First-principles data

crystal  symmetry  system  theory  remark  result  experiment
CoCuSn4  P4/mmm  (101)-oriented surface, 3.6 Å thick  r²SCAN  doubtful: the cells may be in different spin or electronic states, so their differences needn't come from the stated change  surface energy σ 0.63 J/m2  -
KNaHg2Br6  R-3  (11-20)-oriented surface, 3.6 Å thick  HSE12+SOC  -  E_vac − E_CBM 3.05 eV  -
HoB12 (holmium dodecaboride)  Fm-3m  -  SevenNet-l3i5 (machine-learned potential)  -  volume 8.1 A^3/atom  -
Ga2SSeTe  Cm  (010) surface, 7.8 Å film  MS1  -  valence band maximum below the vacuum level 5.86 eV  -
CsRb4F5  C2/m  (010)-oriented surface, 6.0 Å thick  LDA  -  calculated direct band gap 4.005 eV  -
TaVO5  Pnma  -  r²SCAN  -  cell length a 11.91 Å; b-axis lattice constant 5.560 Å; cell length c 6.985 Å  a = 11.86, b = 5.516, c = 6.928 Å (diffraction, on the paper's own axes)
PbClBr  Pnma  (010) surface, 9.1 Å film  HISS  -  calculated electronic band gap 4.49 eV  -
Mg3Zn5S8  P3m1  phosphorus-for-sulfur substitution (site 5 of 8), substituted fraction x = 1/24  r2SCAN+D3(BJ)  -  total spin moment per cell 1 μ_B; maximum site-projected spin moment 0.463 μ_B  -
BaLa3Ag4  P4/mmm  -  WC  -  mean density of states in a window of roughly ±0.4 eV centred on E_F 1.015 states/eV per atom  -
HfMoGe  Pnma  (001) surface, 8.3 Å film  HSE06  -  calculated electronic band gap 0.00 eV  -
AcFBrI  R3m  ultrathin sheet, 3 monolayers  TASK  doubtful  valence band maximum below the vacuum level 6.80 eV  -
La2MnIr3P4  P-4m2  -  r²SCAN  -  mean density of states in a window of roughly ±0.4 eV centred on E_F 0.468 states/eV per atom  -